First-principles data

orthorhombic In2Al3P4Sb (space group #44)
functional: HSE
calculated band gap: 1.70 eV

monoclinic Ag2CdSiS2Se2 (space group #5), +1.6% (001) biaxial strain
functional: HSE
calculated band gap: 1.73 eV

monoclinic Pt4S5Te3 (space group #6), +4.5% [100]/[010] shear strain
functional: r2SCAN+D3(BJ)
calculated band gap: 0.00 eV

tetragonal NpSn3 (space group #123), +1.5% (100) biaxial strain
functional: DFT-LDA
calculated band gap: 0.00 eV
measured: unstrained NpSn3 (Pm-3m): band gap 0 eV (a metal, no gap)

C20H10N4S2 (space group P-1)
functional: TPSSh
calculated band gap: 1.14 eV

tetragonal NiAg8 (space group #139), +6.75% [001]/[100] shear strain
functional: SCAN
calculated band gap: 0.00 eV

trigonal Ba3SSe2 (space group #164), (11-20) in-plane biaxial strain of +2%, no out-of-plane cell relaxation
functional: GW (G₀W₀@r2SCAN)
calculated band gap: 3.47 eV

tetragonal Sr2Pd4ZnGe3 (space group #115), same cell size and shape as Sr2Pd4ZnSi3
functional: OFR2
calculated band gap: 0.00 eV